Simulation summary

| Formula | Symmetry | System | Method | Remark | Result | measured |
|---|---|---|---|---|---|---|
| ScAlO3 | R32, rhombohedral | uniaxially strained by +2.4% along [0001] | DFT (PBE) | - | mean electron mass 1.76 electron masses | - |
| fluorite ThO2 | - | under biaxial strain of -1% in the (001) plane | PBEsol+D3(BJ)-ATM | doubtful | hole mass (harmonic mean over directions) 1.153 m_e | - |
| Y3AlO6 | Cm, monoclinic | - | DFT (PBE) | - | mean electron mass 0.48 electron masses | - |
| Cu2WS4 | - | 2D sheet, uniaxial ΔL/L0 = +4% along the in-plane direction orthogonal to a shortest lattice vector | HSE06 hybrid DFT | - | electron affinity 3.99 eV | - |
| Lu4ZrO4Se4 | C2/m | - | r2SCAN meta-GGA | doubtful: it includes the strain energy of another functional's geometry | energy of formation -3.03 eV per atom | - |
| EuSrVO4 | I4mm, tetragonal | - | DFT (PBEsol) | - | lattice constant a 3.781 Å; lattice constant c 12.39 Å; density 6.648 g/cm³; mean distance to the nearest neighbour 2.068 Å; shortest distance from V to its first shell of neighbours 1.891 Å; longest distance from V to its first shell of neighbours 2.036 Å | - |
| ZrSiO4 | F-43m, cubic | - | SevenNet-l3i5 (machine-learned potential) | without LO-TO splitting | top optical phonon 1033 cm⁻¹ | ZrSiO4 (zircon, tetragonal, I41/amd): highest zone-centre phonon = 1008 cm⁻¹ (Raman spectroscopy) |
| Ti3AlC2 | P6_3/mmc, hexagonal | uniaxially strained by +3% along [11-20] | DFT (PBE) | - | volume 13.0 Å³ per atom | - |
| BaLaCuBO5 | P4bm | +1.5% shear strain between [001] and [100] | optB88-vdW | - | density of states within about 0.4 eV of the Fermi level 0.105 states/eV per atom | - |
| ScVZn2 | P4/mmm | spins alternating (001) planes | DFT (PBEsol) | - | density 6.032 g/cm³; mean distance to the nearest neighbour 2.685 Å | - |
| AlAs | P6_3mc, hexagonal | using the AlP cell parameters | HSE06 hybrid DFT | - | calculated smallest direct gap 2.949 eV | unstrained AlAs (F-43m): smallest direct gap = 3.13 eV |
| hexagonal CdS | - | -2.4% axial strain along [11-20] at fixed cross-section | DFT (PBEsol) | - | mean distance to the nearest neighbour 2.504 Å; shortest distance from S to its first shell of neighbours 2.504 Å; longest distance from S to its first shell of neighbours 2.510 Å | - |
| 3C-SiC | - | under biaxial strain of -1% in the (111) plane | RPBE | - | calculated band gap 1.41 eV | unstrained SiC (β (cubic, diamond-type), F-43m): band gap = 2.2 eV |
| perovskite RbMnF3 | Pm-3m | -4.5% biaxial strain in the (001) plane | PBE+U | - | largest spin moment on one atom 4.592 μB | - |
| ZnPbO2 | P4mm | -3% uniaxial strain along [100], other dimensions held | DFT-LDA | - | energy relative to the unstrained cell 5.770 meV/atom; uniaxial stress, positive in tension -3.927 GPa | - |
| Cu2SSe | P-6m2, hexagonal | at 6 GPa | revPBE+D3(BJ) | - | density of states within about 0.4 eV of the Fermi level 0.322 states/eV per atom | - |
| InAlPSb | Pmm2, orthorhombic | - | PET-MAD-S 1.6 (machine-learned potential) | - | shear modulus (Hill average) 27.91 GPa; Young's modulus (Hill average) 72.11 GPa; Poisson's ratio (Hill average) 0.292; Vickers hardness (empirical estimate) 4.214 GPa; longitudinal speed of sound in a polycrystal 4.598 km/s; transverse speed of sound in a polycrystal 2.493 km/s | - |
| antiferrodistortive SrTiO3 | - | shear strain of +4.5% between the [110] and [001] directions | DFT (PBEsol) | - | mean distance to the nearest neighbour 2.083 Å; shortest distance from Sr to its first shell of neighbours 2.602 Å; longest distance from Sr to its first shell of neighbours 3.033 Å | - |
| YTaO4 | Cmmm | - | MACE-MPA-0 (machine-learned potential) | - | bulk modulus 171 GPa | - |
| CoAuCu2Sn4 | P3m1 | - | PET-OMat-S (machine-learned potential) | without LO-TO splitting | top optical phonon 223 cm⁻¹ | - |
| In2GaAlSb4 | P-4m2 | - | MACE-MPA-0 (machine-learned potential) | - | shear modulus (Hill average) 20.60 GPa; Young's modulus (Hill average) 53.68 GPa; elastic constant C11 78.97 GPa; elastic constant C12 19.39 GPa; elastic constant C13 37.21 GPa; elastic constant C33 62.74 GPa | - |
| SnGe2SiO8 | Pm, monoclinic | uniaxially strained by -4.5% along [010] | DFT (PBEsol) | - | hole mass (harmonic mean over directions) 1.372 m_e; energy relative to the unstrained cell 26.85 meV/atom; uniaxial stress, positive in tension -20.12 GPa | - |
| Zn4Te3S | P-43m, cubic | - | HSE06@PBE | - | calculated band gap 1.95 eV | - |
| hexagonal InN | - | - | r2SCAN+rVV10 | - | volume 15.5 Å³ per atom | volume = 15.39 Å³/atom (diffraction) |